Computed values

Compound & Space group & System & Method & Remark & Result & experiment \\
\hline
V2O3F & Imma & at 600 K & r2SCAN+U & - & κ_lat (a axis) 11 W m⁻¹ K⁻¹; κ_ph ∥ b 7.6 W m⁻¹ K⁻¹; κ_L,c 4.0 W m⁻¹ K⁻¹ & - \\
AlGaZnTe3Se & P1, #1 & hole-type charge carriers & HSE06 with spin–orbit coupling & - & thermoelectric power (TEP) at 900 K with doping of 1e+18 per cubic centimetre 640 uV/K; thermoelectric power (TEP) at 900 K with doping of 1e+19 per cubic centimetre 443 uV/K; thermoelectric power (TEP) at 900 K with doping of 1e+20 per cubic centimetre 260 uV/K; thermoelectric power (TEP) at 900 K with doping of 1e+21 per cubic centimetre 118 uV/K & - \\
GaAuZn2Te4 & I-42m, #121 & - & r2SCAN+rVV10 & - & single-axis rms displacement u_rms (Zn, 0 K) 0.051 Å; single-axis rms displacement u_rms (Au, 0 K) 0.046 Å; single-axis rms displacement u_rms (Ga, 0 K) 0.046 Å; single-axis rms displacement u_rms (Te, 0 K) 0.040 Å & - \\
Li2MnBr4 & Cmmm & - & r2SCAN+U & - & square root of the a-axis mean-square displacement of Li at 298 K 0.198 Å; r.m.s. amplitude of vibration of lithium parallel to the b axis at 298 K 0.206 Å; r.m.s. amplitude of thermal vibration of Li along the c-axis at T = 298 K 0.190 Å; square root of the a-axis mean-square displacement of Mn at 298 K 0.145 Å; r.m.s. amplitude of vibration of manganese parallel to the b axis at 298 K 0.131 Å; r.m.s. amplitude of thermal vibration of Mn along the c-axis at T = 298 K 0.121 Å & - \\
Al14Mg3O24 & Cm, #8 & hole-type charge carriers & r2SCAN with spin–orbit coupling & The holes are so heavy that they may hop rather than move in bands, which the calculation assumes & thermoelectric power (TEP) at 600 K with doping of 1e+18 per cubic centimetre 745 uV/K; thermoelectric power (TEP) at 600 K with doping of 1e+19 per cubic centimetre 547 uV/K; thermoelectric power (TEP) at 600 K with doping of 1e+20 per cubic centimetre 347 uV/K; thermoelectric power (TEP) at 600 K with doping of 1e+21 per cubic centimetre 136 uV/K & - \\
KAlF4 (potassium aluminium tetrafluoride) & P4/mbm, #127 & - & r²SCAN & - & mean atomic volume 13.0 Å3/atom & volume = 13.05 Å³/atom (diffraction) \\
BiRbTe2 & R-3m, #166 & absolute temperature 300 K & r2SCAN+rVV10 & - & cubic-to-harmonic force ratio in percent at classical thermal displacements 25; percentage share of four-phonon interactions in the scattering of heat-conducting phonons 12; percentage of lattice thermal conductivity from wave-like tunnelling 8 & - \\
SrGeTeO6 & P312, #149 & absolute temperature 600 K & r²SCAN & - & lattice thermal conductivity κ_L of an individual 100 nm crystallite along the a axis 4.8 W m⁻¹ K⁻¹; κ_L along b in a single 100 nm grain 4.8 W m⁻¹ K⁻¹; grain-interior phonon thermal conductivity parallel to c at 100 nm grain size 2.1 W m⁻¹ K⁻¹ & - \\
PbFCl-type NdSeF & - & hole-type charge carriers & r2SCAN with spin–orbit coupling & - & maximum power factor divided by relaxation time at room temperature 6.1 ×10¹⁰ W/(m K² s); maximum power factor divided by relaxation time at 600 K 13 ×10¹⁰ W/(m K² s); maximum power factor divided by relaxation time at 900 K 23 ×10¹⁰ W/(m K² s) & - \\
YTaO4 (yttrium orthotantalate) & P2_1/c, #14 & conduction electrons & HSE06 with spin–orbit coupling & - & maximum power factor divided by relaxation time at room temperature 20 ×10¹⁰ W/(m K² s); maximum power factor divided by relaxation time at 600 K 38 ×10¹⁰ W/(m K² s); maximum power factor divided by relaxation time at 900 K 51 ×10¹⁰ W/(m K² s) & - \\
CeLi2P2 & P-3m1, #164 & absolute temperature 600 K & r²SCAN & - & median free path of the heat carriers 27 nm; v_median of heat-carrying phonons 2.9 km s⁻¹; median heat-carrier lifetime 8.3 ps & - \\
TiCa2O4 & Fddd, #70 & conduction electrons & HSE06 with spin–orbit coupling & - & thermoelectric power (TEP) at 600 K with doping of 1e+18 per cubic centimetre -520 uV/K; thermoelectric power (TEP) at 600 K with doping of 1e+19 per cubic centimetre -324 uV/K; thermoelectric power (TEP) at 600 K with doping of 1e+20 per cubic centimetre -144 uV/K; thermoelectric power (TEP) at 600 K with doping of 1e+21 per cubic centimetre -40 uV/K & - \\
BiSrO2Cl & Cmcm, #63 & - & r²SCAN & - & square root of the a-axis mean-square displacement of O at 298 K 0.094 Å; r.m.s. amplitude of vibration of oxygen parallel to the b axis at 298 K 0.123 Å; r.m.s. amplitude of thermal vibration of O along the c-axis at T = 298 K 0.089 Å; square root of the a-axis mean-square displacement of Cl at 298 K 0.157 Å; r.m.s. amplitude of vibration of chlorine parallel to the b axis at 298 K 0.143 Å; r.m.s. amplitude of thermal vibration of Cl along the c-axis at T = 298 K 0.138 Å & - \\
CdMg4S5 & I-4m2, #119 & - & r²SCAN & - & band center of the strongest IR absorption 333 cm^-1; highest infrared intensity among the vibrational modes 1183 km/mol; sum of infrared (IR) band intensities 3598 km/mol; largest ω_LO among the polar modes 422 cm^-1 & - \\
Nb2SrO4 & Pbcm, #57 & conduction electrons & HSE06 with spin–orbit coupling & - & maximum power factor divided by relaxation time at room temperature 18 ×10¹⁰ W/(m K² s); maximum power factor divided by relaxation time at 600 K 34 ×10¹⁰ W/(m K² s); maximum power factor divided by relaxation time at 900 K 46 ×10¹⁰ W/(m K² s) & - \\
Sc2Cu2Ba4O9 & Fmmm, #69 & - & r²SCAN & - & phonon free energy F_ph(50 K) 49 meV atom⁻¹; phonon free energy F_ph(100 K) 47 meV atom⁻¹; phonon free energy F_ph(200 K) 33 meV atom⁻¹; phonon free energy F_ph(298 K) 10 meV atom⁻¹; phonon free energy F_ph(600 K) -100 meV atom⁻¹; phonon free energy F_ph(1000 K) -302 meV atom⁻¹ & - \\
InPSe3S & P1, #1 & absolute temperature 300 K & r2SCAN+rVV10 & - & κ_lat (a axis) 2.1 W m⁻¹ K⁻¹; κ_ph ∥ b 2.1 W m⁻¹ K⁻¹; κ_L,c 2.4 W m⁻¹ K⁻¹ & - \\
RuPrGe & P4/nmm, #129 & - & r²SCAN & - & Tc for a Coulomb pseudopotential of 0.10 with 4f moments neglected 1.7 K; Tc for a Coulomb pseudopotential of 0.16 with 4f moments neglected 0.50 K & - \\
Sr3Sc(BO3)3 & R-3 & - & r²SCAN & - & highest lattice vibrational frequency 1361 cm^-1; highest long-wavelength LO phonon frequency ω_LO 1350 cm^-1; arithmetic mean of the phonon frequencies 475 cm^-1; Debye temperature from the mean phonon frequency 911 K; largest gap in the phonon spectrum 250 cm^-1; zero-point vibrational energy 88.4 meV atom⁻¹ & - \\
2H beta-cuprous thiocyanate & - & - & r²SCAN & - & ordinary refractive index 1.938; refractive index for light polarized along the c axis 2.500 & - \\
Y2O2Se (yttrium oxyselenide) & P-3m1, #164 & absolute temperature 600 K & r²SCAN & - & lattice thermal conductivity κ_L of an individual 100 nm crystallite along the a axis 5.6 W m⁻¹ K⁻¹; κ_L along b in a single 100 nm grain 5.6 W m⁻¹ K⁻¹; grain-interior phonon thermal conductivity parallel to c at 100 nm grain size 4.8 W m⁻¹ K⁻¹ & - \\
BaSr2As2O8 & R-3m, #166 & - & HSE06 & - & optical permittivity ε_opt 3.11; index of refraction (n) 1.76; birefringence 0.012; below-gap reflectance 0.076; electronic polarisability 18.5 Å³ per formula unit & - \\
CdHgTe2 & I-42d, #122 & - & r2SCAN+rVV10 & - & single-axis rms displacement u_rms (Hg, 298 K) 0.199 Å; single-axis rms displacement u_rms (Cd, 298 K) 0.167 Å; single-axis rms displacement u_rms (Te, 298 K) 0.146 Å & - \\
AlInTe2 & I4/mcm, #140 & - & HSE06 with spin–orbit coupling & - & a-axis Seebeck coefficient α_a (undoped, T = 300 K) 169 uV/K; a-axis Seebeck coefficient α_a (undoped, T = 600 K) 125 uV/K; a-axis Seebeck coefficient α_a (undoped, T = 900 K) 99 uV/K; Seebeck coefficient S_c of the undoped material at room temperature -241 uV/K; Seebeck coefficient S_c of the undoped material at 600 K -219 uV/K; Seebeck coefficient S_c of the undoped material at 900 K -215 uV/K & - \\
Tl2ZrS3 & P21/m & electrons & HSE06 with spin–orbit coupling & - & maximum power factor divided by relaxation time at room temperature 15 ×10¹⁰ W/(m K² s); maximum power factor divided by relaxation time at 600 K 36 ×10¹⁰ W/(m K² s); maximum power factor divided by relaxation time at 900 K 53 ×10¹⁰ W/(m K² s) & - \\
Zn3WN4 & Pmn21 & holes & r2SCAN with spin–orbit coupling & - & thermoelectric power (TEP) at 900 K with doping of 1e+18 per cubic centimetre 748 uV/K; thermoelectric power (TEP) at 900 K with doping of 1e+19 per cubic centimetre 551 uV/K; thermoelectric power (TEP) at 900 K with doping of 1e+20 per cubic centimetre 356 uV/K; thermoelectric power (TEP) at 900 K with doping of 1e+21 per cubic centimetre 182 uV/K & - \\
α-tungstia & P4/ncc, #130 & - & r²SCAN & - & average electronic permittivity ε_el 5.89 & WO3 (P21/c): electronic permittivity = 5 (300 K) \\
Ba3Te2O9 & P6_3/mmc, #194 & - & r²SCAN & - & pressure coefficient dω/dp of the highest optical phonon 5.8 cm-1/GPa; −∂ln ν/∂ln V for the topmost phonon mode 0.56; minimum mode Grüneisen parameter for frequencies at or above 50 cm-1 0.06; K 75 GPa & - \\
Al8ZrC7 & R-3m, #166 & - & r²SCAN & - & average linear thermal expansivity at room temperature 5.9 ppm/K; mean coefficient of linear thermal expansion from 300 to 1000 K 7.7 ppm/K; direction-averaged linear thermal expansivity at room temperature from a full quasi-harmonic calculation 6.0 ppm/K; mean Gruneisen coefficient γ(300 K) 1.28; thermal pressure coefficient γ_V at room temperature 3.1 MPa/K; ΔV_ZP/V_static 0.85 % of volume & - \\
Au2SnS3 & Cmc21 & holes & HSE06 with spin–orbit coupling & - & thermoelectric power (TEP) at 900 K with doping of 1e+18 per cubic centimetre 624 uV/K; thermoelectric power (TEP) at 900 K with doping of 1e+19 per cubic centimetre 427 uV/K; thermoelectric power (TEP) at 900 K with doping of 1e+20 per cubic centimetre 236 uV/K; thermoelectric power (TEP) at 900 K with doping of 1e+21 per cubic centimetre 92 uV/K & - \\
Hf7Ba2O16 & R-3, #148 & absolute temperature 300 K & r²SCAN & - & median free path of the heat carriers 30 nm; v_median of heat-carrying phonons 2.9 km s⁻¹; median heat-carrier lifetime 8.7 ps & - \\
BaTe3 (barium tritelluride) & P-42_1m, #113 & hole-type charge carriers & r2SCAN with spin–orbit coupling & The undoped crystal's own electrons and holes change the coefficient by 10 μV/K or more up to 10¹⁹ per cm³ at 900 K, and the second set's often at heavier doping and lower temperature too. Those values hang on the gap, and on giving electrons and holes the same relaxation time. r2SCAN usually makes a gap too narrow. HSE06 gives these bands a gap of 1.38 eV & thermoelectric power (TEP) at 600 K with doping of 1e+18 per cubic centimetre 759 uV/K; thermoelectric power (TEP) at 600 K with doping of 1e+19 per cubic centimetre 561 uV/K; thermoelectric power (TEP) at 600 K with doping of 1e+20 per cubic centimetre 364 uV/K; thermoelectric power (TEP) at 600 K with doping of 1e+21 per cubic centimetre 173 uV/K & - \\